AlScAs2 (P3m1), using the GaAlAs2 cell parameters by DFT (PBE) → C11 99.51 GPa, C12 78.48 GPa, C13 80.27 GPa, C33 104.9 GPa, C44 -10.38 GPa
Co4GeTi (P-6m2), at 10 GPa by r2SCAN meta-GGA → N(E) within ~0.2 eV of E_F 0.844 states/eV per atom
Pt3TeSSe4 (Cm) by DFT (PBEsol) → lattice constant a 6.548 Å, lattice parameter b 11.35 Å, cell length c 4.898 Å, density 9.682 g/cc, avg. NN distance r_NN 2.491 Å, angle between the a and c axes of the conventional cell 90.73 deg
NiIrSi4 (P4/mmm) by DFT (PBEsol) → formation energy -0.53 eV/atom
GaInSSe (P3m1) by MACE-MPA-0+D3(BJ) (machine-learned potential) → formation energy -0.57 eV/atom
Cs2LiVS4 (Fddd), +1.2% uniaxial strain along [010] by DFT (PBEsol) → longest Cs–neighbour distance in the first coordination sphere 3.835 Å, strain averaged over the two transverse directions -0.321 %
SnMn3C (Pm-3m), (001)-plane biaxial strain: -1% by DFT (PBE) → N(E) within ~0.2 eV of E_F 0.760 states/eV per atom, spin polarization P close to the Fermi level -37.59 %, maximum local spin moment 1.109 μB, energy relative to the unstrained structure 3.565 meV/atom, average in-plane stress (tensile positive) -4.853 GPa; vs measured: unstrained SnMn3C (cubic antiperovskite, Pm-3m): ordered moment 2.4 μB (powder, for Mn, neutron diffraction)
fluorite-type SiO2 (Fm-3m) by DFT (PBE) → volume per atom 8.1 Å³ per atom; vs measured: SiO2 (P3221): volume 12.56 Å³/atom (diffraction)
Mn2ZnAl (P4/mmm), +0.75% shear strain between [110] and [001] by DFT-LDA → magnetization M 1.19 μB/atom
AlBaGe (P-6m2), (0001)-plane biaxial strain: +0.75% by DFT (PBE) → volume per atom 29.0 Å³ per atom
ScCrO3 (scandium chromite) (P4mm), at 6 GPa by DFT (PBEsol) → maximum local spin moment 2.564 μB; vs measured: ScCrO3 (Pnma): ordered moment 2.7 μB (for Cr, at 1.5 K, by neutron diffraction, on a powder)
MnCr2S4 (C2/m), +2.4% uniaxial strain along [010] by DFT (PBEsol) → volume per atom 16.0 Å³ per atom; vs measured: unstrained MnCr2S4 (Fd-3m): volume 18.45 Å³/atom (diffraction)